formula & lab value & method & incompressibility [GPa] \\
\hline
hexagonal Eu$_2$O$_3$ & Eu2O3 (cubic C-type, Ia-3): bulk modulus = 142 GPa (powder, high-pressure synchrotron XRD) & r2SCAN meta-GGA & 132 \\